First-principles data

We ran r2SCAN+rVV10 on Ir3Pt2Ni intermetallic (P-1, No. 2) and found that its volume is 13.9 Å³/atom.
Experiment gives Sn (Fd-3m) a volume of 34.19 Å³/atom (diffraction). We ran SCAN+rVV10 on gray tin (Sn) and found that its volume is 34.8 Å³/atom.
We ran PET-OMat-S+D3(BJ) (machine-learned potential) on Zn2TeS (P-4m2, No. 115) and found that its volume is 23.6 Å³/atom.
We ran DFT-r2SCAN on Ti5Ge (Cmmm) and found that its volume is 16.4 Å³/atom.
We ran DFT-PBEsol on TiAl intermetallic (Pmma, No. 51) and found that its volume is 15.9 Å³/atom.
When the lanthanum tungsten oxide LaWO4 (C2/c, No. 15) is calculated with DFT-PBEsol, the volume is 13.4 Å³/atom.
When HfZr3Ti2Ni2 intermetallic (I4mm, No. 107) is calculated with DFT-r2SCAN, the volume is 18.0 Å³/atom.
When Ba2CoB2O6 (C2/m, No. 12) is calculated with DFT-PBEsol (remark: not the ground state), the volume is 12.2 Å³/atom.
When LaSc2Ga2 intermetallic (Fmmm, No. 69) is calculated with PET-MAD-S 1.6 (machine-learned potential), the volume is 24.2 Å³/atom.
We ran DFT-r2SCAN on the titanium molybdenum gallium carbide TiMo3Ga2C2 (P3m1, No. 156) and found that its volume is 13.2 Å³/atom.
When Sc4CuSeS2 (P2/m, No. 10) is calculated with MACE-MPA-0 (machine-learned potential), the volume is 18.6 Å³/atom.
When the zinc magnesium sulfide ZnMg3S4 (Fmm2, No. 42) is calculated with DFT-PBEsol, the volume is 21.7 Å³/atom.
When Sr3Au2Zn2As4 (C2/m) is calculated with DFT-PBEsol, the volume is 23.4 Å³/atom.
We ran DFT-PBEsol on In3Ga3P2As4 (C222, No. 21) and found that its volume is 24.4 Å³/atom.
We ran DFT-PBEsol on RbKMgSnTe4 (I222, No. 23) and found that its volume is 33.9 Å³/atom.
We ran optPBE-vdW on Pb3SSe2 (P21/m, No. 11) and found that its volume is 29.4 Å³/atom.